Computed values

Crystal; Space group; Theory; Elastic tensor component C33 [GPa]; Elastic tensor component C44 [GPa]; Elastic tensor component C66 [GPa]; expt.
c-BN; -; HSE06+D3; 855; 497; 497; C44 480 GPa
B1 NbC; -; PBE0; 755; 194; 194; C44 150 GPa (rock salt, single crystal)
hcp Sc; -; BEEF-vdW; 78.5; 34.2; 29.3; C33 107 GPa (hexagonal, single crystal, 298 K), C44 27.7 GPa (hcp, single crystal, 298 K), C66 29.8 GPa (hcp, 300 K)
Ca2Fe2O5; Pnma; r2SCAN0; 247; 76.9; 72.8; -
AlSb; F-43m; r2SCAN meta-GGA; 86.2; 41.3; 41.3; C44 41.6 GPa (300 K)
CuInTe2; I-42d; vdW-DF-cx; 64.2; 26.3; 27.0; -
permingeatite (Cu3SbSe4); -; PBE0; 82.3; 36.3; 36.3; -
rock-salt FeO; -; DFT-LDA; 460; 84.8; 84.9; C44 46 GPa (wüstite, single crystal)
MnSiO3 clinopyroxene; -; r2SCAN meta-GGA; 159; 55.3; 53.4; -
cubic CoPt3; Pm-3m; r2SCAN0; 318; 132; 132; C44 102 GPa (L12 ordered (Cu3Au type), single crystal, 300 K, inelastic neutron scattering)
cubic GdAl2; Fd-3m; BLYP; 137; 44.0; 44.0; C44 64.61 GPa (4 K, measured elastic constants)
AlB2-type TiB2; P6/mmm; vdW-DF3-opt2; 457; 266; 293; C33 440 GPa (single crystal), C44 263.2 GPa (single crystal, 300 K, rectangular parallelepiped resonance), C66 302.7 GPa (resonant ultrasound spectroscopy)
orthorhombic BeSiN2; -; B3LYP; 533; 171; 197; -
Mo; Im-3m; HSE06+D3; 588; 135; 135; C44 109 GPa (single crystal, 293 K)
orthorhombic BaMgF4; Cmc21; r2SCAN+D3; 103; 25.6; 33.9; -
B20 CoSi; P213; optB88-vdW; 340; 113; 113; C44 118.5 GPa (single crystal, 6.5 K, sound velocities)
half-Heusler HfCoSb; F-43m; OFR2; 302; 79.2; 79.2; -
eulytite (Bi4Si3O12); -; revPBE; 102; 44.1; 44.1; -
RuB2-type OsB2; -; RPBE; 730; 185; 187; -
fcc Ca; -; r2SCAN+D3; 23.0; 16.6; 16.6; C44 16.3 GPa (inelastic neutron scattering)
monoclinic InNbO4; -; LAK; 285; 68.6; 47.2; -
orthorhombic Ni3V2O8; Cmce; optB88-vdW; 220; 59.3; 62.4; -
Ti2SnC MAX phase; P63/mmc; vdW-DF2; 217; 70.9; 72.4; -
matlockite-type SrClF; P4/nmm; revPBE+D3; 74.0; 25.7; 29.0; C33 76.8 GPa (ultrasonic and Brillouin scattering), C44 28.7 GPa (ultrasonic and Brillouin scattering), C66 31.5 GPa (ultrasonic and Brillouin scattering)
GdFeO3-type YTiO3; -; BEEF-vdW; 274; 69.5; 91.6; -
TbVO4; I41/amd; DFT (PBEsol); 324; 45.5; 16.0; C66 13.1 GPa
CoBr2; P-3m1; vdW-DF3-opt2; 32.7; 8.1; 13.3; -
hexagonal close-packed Tl; -; vdW-DF2; 32.2; 4.7; 2.5; C33 52.8 GPa (single crystal, 300 K), C44 7.27 GPa (alpha, hcp, single crystal, 295 K, adiabatic), C66 2.7 GPa (hcp, 300 K)
zinc-blende ZnS; F-43m; optB88-vdW; 97.9; 45.5; 45.5; C44 43.6 GPa (sphalerite, single crystal, 298 K)
C15 CaAl2; -; r2SCAN+D3; 129; 47.2; 47.2; -
rutile ZnF2; P42/mnm; optB86b-vdW; 190; 34.1; 79.9; C33 192.2 GPa, C44 39.5 GPa, C66 80.7 GPa
zinc-blende InAs; -; HSE06+D3; 91.1; 42.3; 42.3; C44 39.5 GPa (zincblende)